Computed values

Compound & Space group & System & Functional & Remark & Result & measured \\
\hline
(110) chalcopyrite CuGaS$_2$ surface & - & 5.7 Å film & PBE & - & mean distance to the closest neighbouring atom 2.251 Å; vertical distance between the film's topmost and bottommost nuclei 4.343 Å; shortest interatomic distance 2.202 Å & - \\
(010) AlCu$_2$InO$_4$ surface & C2/m & 7.6 Å film & PBEsol & - & electron affinity 4.37 eV & - \\
GaSb & R3m & Hg substitutional on Ga, under -1.5% of biaxial strain in the (111) plane, 1 in 16 & LDA & doubtful: it includes the strain energy of another functional's geometry & substitution energy 0.64 eV & - \\
MoS$_3$SeTa & P3m1 & neutral Se on the S site (site 2 of 3), 24-atom cell, from the pure elements & PBEsol & doubtful: it includes the strain energy of another functional's geometry & energy of formation 0.66 eV & - \\
AgAl & P$\bar{6}$m2 & - & SevenNet-l3i5 (machine-learned potential) & - & volume 16.9 Å3/atom & AgAl (R-3m): volume = 17.18 Å³/atom (diffraction) \\
Bi$_2$MgSn & R3m & neutral Bi vacancy (next to 3 Mg and 1 Sn), 28-atom cell, from the pure elements & PBE & - & energy of formation 0.72 eV & - \\
(11$\bar{2}$0) BCLi surface & P6$_3$/mmc & 6.9 Å film & PBEsol & doubtful: it includes the strain energy of another functional's geometry & specific surface energy 3.22 J/m² & - \\
GeSi$_7$W$_4$ & Amm2 & In substitutional on Si (site 1 of 5), 1 in 21 & r2SCAN & - & unit cell dimension a 9.164 Å; b-axis length 4.585 Å; cell parameter along the c axis 7.924 Å; mean dopant-site bond length (CN = 10) 2.712 Å; change in average atomic volume 1.863 % & - \\
(010) Al$_8$KLa surface & C2/m & 4.4 Å film & PET-OMat-S (machine-learned potential) & - & specific surface energy 0.78 J/m² & - \\
HfO$_4$Zr & I$\bar{4}$m2 & neutral Hf on the Zr site, 30-atom cell & PBEsol & - & calculated width of the largest electronic gap close to E$_F$ 4.096 eV; calculated E$_{gap}$ (HOMO-LUMO) 4.096 eV & - \\
Mg2Ag5 & C2/m & (001) surface, 19.8 Å film & PBE & - & density of states within about 0.2 eV of the Fermi energy 0.284 states/eV per atom & - \\
(110) fct FePt surface & - & 7.6 Å film & PBE & - & density of states within about 0.2 eV of the Fermi energy 1.098 states/eV per atom; spin polarization near the Fermi level -51.47 %; maximum local spin moment 3.087 Bohr magnetons & - \\
C & - & 2D form, under +3.2% of biaxial strain in its plane & PBEsol & doubtful & work function 4.57 eV & - \\
Al$_5$InS$_2$Se$_4$ & - & 2D form & HSE06@PBE & doubtful & electron affinity 3.37 eV & - \\
(11$\bar{2}$0) NiAs-type PtSb surface & P6$_3$/mmc & 4.2 Å film & PBE & - & work function 4.05 eV & - \\
rock-salt GeC & Fm-3m & (001) surface, 19.5 Å film & LDA & doubtful: it includes the strain energy of another functional's geometry & specific surface energy 0.98 J/m² & - \\
Se$_4$SnZr & P2/m & 2D form, 1 layer & MACE-MPA-0 (machine-learned potential) & doubtful: it includes the strain energy of another functional's geometry & ΔH$_f$ -0.79 eV per atom & - \\
Ta2WRu & P4/mmm & Mo substituting for Ta, 1 in 16 & PBEsol & - & density of states within about 0.4 eV of the Fermi energy 0.568 states/eV per atom & - \\
(110) cubic BiNa$_3$ surface & - & 13.4 Å film & HSE06 & - & electron affinity 3.49 eV & - \\
HfZr3SSe7 & P3m1 & neutral Se interstitial, 36-atom cell, from the pure elements & PBE+D3(BJ) & - & energy of formation 1.38 eV & - \\
(11$\bar{2}$0) Mg$_2$N$_2$Sr surface & P$\bar{3}$m1 & 5.5 Å film & PBE+D3(BJ) & doubtful: it includes the strain energy of another functional's geometry & specific surface energy 1.91 J/m² & - \\
WCr2Si6 & C222 & - & SevenNet-0 (machine-learned potential) & - & volume 12.6 Å3/atom & - \\
(110) AgPt$_2$Zn surface & P4/mmm & 8.1 Å film & PBEsol & doubtful: it includes the strain energy of another functional's geometry & specific surface energy 1.75 J/m² & - \\
ZnSnSb2 & I-42d & (110) surface, 8.9 Å film & PBEsol & - & electron affinity 4.48 eV & - \\
HfSe$_4$Ta & - & 2D form & PBE & - & work function 4.81 eV & - \\
SeTe$_3$Zr$_2$ & P3m1 & - & r2SCAN & - & density of states within about 0.4 eV of the Fermi energy 0.290 states/eV per atom & - \\
(101) SiZr$_2$ surface & I4/mcm & 10.3 Å film & PBEsol & - & work function 3.40 eV & - \\
(001) Co$_2$Ge$_3$Hf$_3$ surface & Cmcm & 19.7 Å film & PBEsol & - & work function 4.53 eV & - \\
Cd$_6$MgS$_3$Se$_5$Zn & Cm & - & PET-OMat-S (machine-learned potential) & - & volume 27.3 Å3/atom & - \\
HfZrTiN3 & Imm2 & neutral Ti vacancy, 30-atom cell, from the pure elements & PET-MAD-S 1.6 (machine-learned potential) & - & energy of formation 2.11 eV & - \\
Y2ScGaN4 & R3m & (11-20) surface, 4.9 Å film & PBE & - & electron affinity 2.88 eV & - \\
(11$\bar{2}$0) Al$_4$HgNi surface & R$\bar{3}$m & 8.3 Å film & LDA & - & calculated bandgap energy 0.00 eV & - \\